TaNbCo₄Al₆ [#139], (100) plane strained biaxially by +0.5%
functional: PET-OMAD-S (machine-learned potential)
atomic volume: 13.0 Å³/atom

ordered CdS₀.₂₅Se₀.₇₅ [#31]
functional: optPBE-vdW
atomic volume: 29.2 Å³/atom

TiNbC₂ [#160]
functional: vdW-DF3-opt2
atomic volume: 10.9 Å³/atom

CaCu₂O₄ [#53]
functional: PET-OMAD-S (machine-learned potential)
atomic volume: 12.1 Å³/atom

RbPtO₆Cl [#149]
functional: optB88-vdW
atomic volume: 15.1 Å³/atom

BaGa3Al [I4mm]
functional: WC
atomic volume: 22.4 Å³/atom

CaLaSe2 [P4/mmm]
functional: SG4
atomic volume: 26.3 Å³/atom

NaYIn₂I₆ [#146]
functional: PBEsol
atomic volume: 41.1 Å³/atom

LiH₄WNS₄ [#82]
functional: MACE-MPA-0+D3(BJ) (machine-learned potential)
atomic volume: 16.9 Å³/atom

VGe [#198]
functional: PET-OMAD-S (machine-learned potential)
atomic volume: 13.9 Å³/atom

BaPdAgSnGe [Imm2]
functional: r²SCAN
atomic volume: 24.0 Å³/atom

MgBeZn₂S₄ [#160]
functional: HSE06
atomic volume: 19.2 Å³/atom

L12 TaCo3 [Pm-3m], +0.75% biaxial strain in the (001) plane
functional: PBEsol
atomic volume: 11.6 Å³/atom
experiment: unstrained TaCo3 (Pm-3m): volume 12.36 Å³/atom (diffraction)

GaN [#160]
functional: MACE-MPA-0 (machine-learned potential)
atomic volume: 11.7 Å³/atom
experiment: GaN (P63mc): volume 11.52 Å³/atom (diffraction)

antiperovskite Ca₃AuN
functional: HSE06
atomic volume: 22.6 Å³/atom
experiment: volume 22.42 Å³/atom (diffraction)

SrCaAg2 [Amm2]
functional: PBEsol
atomic volume: 28.0 Å³/atom